DFT results

We ran r2SCAN meta-GGA on Ni₂SSe (space group P-4m2) (lattice parameters set to Pt₂SSe values) (remark: doubtful) and found that its magnetization M is 0.2 μ_B/atom. When Ni₂PtSi (space group I-4m2) (lattice parameters set to PtNi₂Ga values) is calculated with GGA-PBEsol, the magnetization M is 0.0 μ_B/atom. We ran r2SCAN-L on GaCo₄Fe₈Ge₃ (space group P-43m) and found that its magnetization M is 1.3 μ_B/atom. We ran HISS on Co₅Hf (space group F-43m) and found that its magnetization M is 1.3 μ_B/atom. When Ni₂PdPt₂Co₃ (space group Pmmm) is calculated with GGA-PBEsol, the magnetization M is 1.0 μ_B/atom. When BiFe₂CaO₆ (space group R3) (alternating spin-up and spin-down (0001) planes) is calculated with MS-B86bl, the magnetization M is 0.1 μ_B/atom. We ran r2SCAN meta-GGA on EuPdRuGe2 (space group I-4m2) and found that its magnetization M is 1.4 μ_B/atom. When gamma-manganese(IV) oxide (space group C2/m) is calculated with PBEsol+SOC (remark: not the ground state), the magnetization M is 1.0 μ_B/atom. When HfMnCoSn (space group F-43m) (on the lattice of TiMnCoSn) is calculated with WC, the magnetization M is 0.0 μ_B/atom. When VPbF₆ (space group R-3) (lattice parameters set to PbMoF₆ values) is calculated with r2SCAN meta-GGA, the magnetization M is 0.1 μ_B/atom. When Ce2AsCl2I (space group P4mm) (+3% uniaxial strain along [001], other dimensions held) is calculated with optB86b-vdW, the magnetization M is 0.3 μ_B/atom. When weberite CrNiNa₂F₇ ((001) plane strained biaxially by -1.5%) is calculated with PBE0, the magnetization M is 0.5 μ_B/atom. We ran GGA-PBEsol on Fe4CoNi3 (space group P4/mmm) and found that its magnetization M is 1.7 μ_B/atom. When CrPd2 (space group P21/m) (+1.2% biaxial strain in the (001) plane) is calculated with GGA-PBEsol, the magnetization M is 0.0 μ_B/atom. We ran BEEF-vdW on Fe5Pt4Ni (space group P4/mmm) and found that its magnetization M is 1.6 μ_B/atom. We ran HSEsol on Ni₃Co₄Ag (space group P3m1) ((0001)-plane biaxial strain: -2.25%, cell clamped out of plane) (remark: doubtful: the cells may be in different spin or electronic states, so their differences needn't come from the stated change) and found that its magnetization M is 1.3 μ_B/atom. We ran TASK on Mn3Ir4Ga (space group Pmmm) (-2.4% biaxial strain in the (001) plane) and found that its magnetization M is 1.4 μ_B/atom. We ran DFT-LDA on Mn₂O₃ (dimanganese trioxide) (space group R-3) ((0001) plane strained biaxially by -3%) and found that its magnetization M is 1.6 μ_B/atom. We ran PBEsol+SOC on IrNi4Ag (space group P3m1) and found that its magnetization M is 0.5 μ_B/atom. We ran vdW-DF2 on Hf2TaVS8 (space group P3m1) and found that its magnetization M is 0.1 μ_B/atom. When ZnIrCrTi (space group F-43m) (-3% uniaxial strain parallel to [001]) is calculated with optB88-vdW, the magnetization M is 0.7 μ_B/atom. When MnAl2TiO6 (space group R3) is calculated with HISS (remark: not the ground state), the magnetization M is 0.5 μ_B/atom. When Heusler AlCo₂Nb (space group Fm-3m) (under uniaxial strain of -1.5% in the [001] direction, other dimensions fixed) is calculated with vdW-DF-cx, the magnetization M is 0.5 μ_B/atom. In the lab, unstrained AlCo2Nb (Fm-3m) shows a saturation moment per atom of 0.338 μB (at 4.2 or 5 K). When AuUSb₂ (space group P4/nmm) is calculated with r2SCAN meta-GGA, the magnetization M is 0.0 μ_B/atom. In experiments on it, the saturation moment per atom is 0.2 μB (1.9 K, spontaneous magnetization). We ran LDA+U on CoSr₂N₂O₈ (space group C2/m) (at a pressure of 4 GPa) and found that its magnetization M is 0.2 μ_B/atom. We ran r2SCAN meta-GGA on Ni₉Pt₂Co (space group P4/mmm) (under uniaxial strain of +1.6% in the [100] direction, other dimensions fixed) and found that its magnetization M is 0.8 μ_B/atom. We ran TM on CoAgRu (space group P3m1) (lattice parameters set to RuIrCo values) and found that its magnetization M is 0.5 μ_B/atom. When Al₂CoSO₈ (space group Cmmm) ((001) plane strained biaxially by +0.8%) is calculated with HSE06 hybrid DFT, the magnetization M is 0.1 μ_B/atom. We ran TASK on WMn₃O₆ (space group R-3) (-0.5% uniaxial strain parallel to [11-20]) (remark: not the ground state) and found that its magnetization M is 1.5 μ_B/atom. When CoMnSi (space group I4mm) (lattice parameters set to MnCoGe values) is calculated with GGA-PBEsol, the magnetization M is 1.0 μ_B/atom. We ran r2SCAN meta-GGA on Mo₅Co₄Nb (space group P4/mmm) (lattice parameters set to NbW₄Mo₅ values) and found that its magnetization M is 1.0 μ_B/atom. We ran GGA-PBEsol on Pd₄Ni₄PtFeV₂ (space group P1) and found that its magnetization M is 0.5 μ_B/atom.